First-principles data

With MACE-MPA-0 (machine-learned potential), we obtain for TiAgCoCu (No. 47) (remark: doubtful: it relaxed to a cell whose proportions differ from the given one's by over 8%) a lowest optical phonon frequency at Γ (imaginary shown as negative) of 72.34 cm^-1.
With HSE06, we obtain for V2FePtNi4Pd4 (No. 1) (remark: doubtful: the cell isn't fully relaxed) a magnetization M of 0.93 μB per atom.
With r2SCAN, we obtain for AgCd2AlS4 (Ama2) a harmonic mean of the directional hole effective masses of 0.507 m_0 and a ΔE vs. I-42m order of 66.74 meV atom⁻¹.
With HSE06, we obtain for cadmium sulfide (CdS) (No. 186) a cell volume per atom of 25.5 A^3/atom. When CdS (F-43m) is measured, the volume is 24.81 Å³/atom (diffraction).
Calculations on ZrSiC2 (No. 160) with r2SCAN (remark: doubtful) yield an electron band mass of 0.90 m_0.
With PET-OMat-S (machine-learned potential), we obtain for Mn3Al5 (No. 65) (+1.5% (001) biaxial strain, out-of-plane dimension fixed) an elastic strain energy of 4.749 meV atom⁻¹ and an average of the two in-plane principal stresses (tension taken as positive) of 3.516 GPa.
Calculations on LaCu3Al2 (No. 191) with HSE12s yield a lowest optical phonon frequency at Γ (imaginary shown as negative) of 44.54 cm^-1.
Calculations on Lu3MoO (No. 167) with PBEsol yield a formation energy from the elements of -1.02 eV atom⁻¹.